First-principles data

hafnium silicon telluride in #129, +3% uniaxial strain along [110] | PBE+D3(BJ) | unit-cell parameter a: 3.712 Å | unit cell dimension c: 9.004 Å | mass per unit volume: 8.947 g/cc | mean nearest-neighbor separation: 2.750 Å | min. Te–1NN distance: 2.877 Å | longest Te–X distance (X = first-shell neighbor): 2.924 Å [lab value: unstrained HfSiTe (P4/nmm): a = 3.67, c = 9.73 Å, density = 8.47 g/cm³ (calculated from lattice parameters)]
BiBaLi in #187 | PET-MAD-S 1.6 (machine-learned potential) | bulk modulus B: 24 GPa
GeTiCSn in #156 | PET-OMAD-S (machine-learned potential) | frequency of the lowest Γ-point optical mode (negative values denote imaginary frequencies): 53.97 cm^-1
CaCu5-type lanthanum pentanickel, +1.6% biaxial strain in the (0001) plane, other dimensions held | GGA-PBE | net magnetization: 0.23 Bohr magnetons per atom
W3Ta2CN4 in #187 | r²SCAN | mean density of states in a window of roughly ±0.2 eV centred on EF: 0.364 states/eV per atom
GeBi4Te7 in #164 | LDA (remark: doubtful: it includes the strain energy of another functional's geometry) | formation energy: -0.17 eV/atom [lab value: formation enthalpy = -231.7 kJ/mol (powder, 298 K, EMF of concentration cells)]
BAlPSb in #156 | LDA | atomic volume: 18.9 Å³/atom
Fe3AlO6 in #146 | HSE | calculated band gap Eg: 3.12 eV